Calculated properties

1. Hf3TiO8 (R-3m), at a pressure of 16 GPa: HSE atomic volume 10 Å^3/atom
2. Hg4SrAs2 (R-3m), -1.6% uniaxial strain parallel to [11-20]: PET-OMAD-S (machine-learned potential) atomic volume 24 Å^3/atom
3. MgHf4N5 (I4/m), +1.5% uniaxial strain along [001]: r²SCAN atomic volume 11 Å^3/atom
4. Cu3IrIn8 (Pm-3m), at a pressure of 1.5 GPa: r²SCAN+SOC atomic volume 21 Å^3/atom
5. NbFeAs (P-62m): GGA-PBEsol (remark: not the ground state) atomic volume 14 Å^3/atom
6. moganite (SiO2): GGA-PBEsol atomic volume 13 Å^3/atom; vs experiment: volume = 12.67 Å³/atom (298 K, diffraction)
7. SnHgZn2S4 (I-42m): PET-MAD-S 1.6 (machine-learned potential) atomic volume 24 Å^3/atom
8. PbB2S4 (I422): HSE atomic volume 19 Å^3/atom
9. Zn2Ge2PAs3 (P1), C2 order: r²SCAN atomic volume 22 Å^3/atom
10. NOFCl2 (P21/c): rev-vdW-DF2 atomic volume 19 Å^3/atom
11. LiNbIrAl (P42/mmc): GGA-PBEsol atomic volume 14 Å^3/atom
12. AlGaSe2Te (R3m), at 8 GPa: rev-vdW-DF2 atomic volume 21 Å^3/atom
13. Pb2Zn2SSe3 (R3m): MACE-MPA-0 (machine-learned potential) atomic volume 29 Å^3/atom
14. Sn2Ge3Se3Te2 (R-3m): GGA-PBEsol atomic volume 25 Å^3/atom
15. Lu6TaO12 (R-3): MACE-MPA-0 (machine-learned potential) atomic volume 13 Å^3/atom
16. Cs2CuAuC4 (P4/mmm): r²SCAN+D3(BJ) atomic volume 28 Å^3/atom